Calculated properties

monoclinic silver carbonate, uniaxially strained by +0.75% along [100] by PBEsol → electron effective mass m* 0.78 m_0
Nb3 P8 Ta1 (P1), +2.4% (001) biaxial strain by PBEsol → V/N 16.1 Å^3/atom
Hg4 Se2 Sn1 Te3 (R3m) by PET-OMAD-S (machine-learned potential) → lowest q = 0 optical phonon frequency ν_opt (minus sign if imaginary) -42.71 1/cm
Si2 Sr3 Zn4 (C2/m), pressure: 6 GPa by WC → V/N 20.9 Å^3/atom
Lu1 N2 Zr1 (P4/mmm) by r2SCAN+rVV10 → V/N 12.5 Å^3/atom
Ti3IrNi3Si5 (R3m), +2% biaxial strain in the (0001) plane by r2SCAN → near-Fermi-level density of states (DOS, window half-width ≈ 0.4 eV) 0.426 states/eV per atom, ΔE vs. the undeformed cell 9.314 meV atom⁻¹, direction-averaged in-plane stress σip (positive for tension) 4.904 GPa
Os1 Pd6 Zn1 (P4/mmm) by PBEsol → V/N 14.3 Å^3/atom
NaHg (Pm-3m) by r2SCAN → calculated energy gap 0.00 eV
In2 S2 Se1 Te1 Zn1 (P1) by rMS-RPBEl (remark: doubtful: it includes the strain energy of another functional's geometry) → ΔEf -0.49 eV/atom
tetragonal strontium stannate (I4/mcm) by PET-OMat-S (machine-learned potential) → V/N 13.8 Å^3/atom [experiment: SrSnO3 (Pnma): volume 13.07 Å³/atom (diffraction)]
Mg2PbHg4Se7 (R3m), at 4 GPa by HSE06 → lattice parameter along the a axis 4.240 Å, c-axis lattice parameter 74.89 Å, ρ_calc 6.884 g/cm^3, mean distance to the closest neighbouring atom 2.592 Å, shortest Pb–X distance (X in the first shell) 2.833 Å, distance from Pb to its farthest first-shell neighbor 3.035 Å
In1 Pd4 Sc2 Zn1 (R-3m), -0.75% (11-20) biaxial strain by PBEsol → calculated energy gap 0.00 eV
Ca1 N2 Zr1 (P4/mmm), P2/m configuration, 67% heteroatomic pairs by r2SCAN+SOC → near-Fermi-level density of states (DOS, window half-width ≈ 0.4 eV) 0.140 states/eV per atom
Sr3MoS6 (P21/c) by r2SCAN → ρ_calc 3.640 g/cm^3, mean distance to the closest neighbouring atom 2.562 Å, lattice parameter along the a axis 6.809 Å, unit-cell parameter b 7.382 Å, c-axis lattice parameter 11.89 Å, angle β between the conventional lattice vectors a and c 122.7 degrees
N3 Nb1 Sr3 (Cmcm) by PBEsol → electron effective mass m* 0.77 m_0
Cl3 Si1 (R-3), -0.8% (0001) biaxial strain by rev-vdW-DF2 (remark: doubtful) → directionally averaged hole effective mass (harmonic mean) 2.407 m_0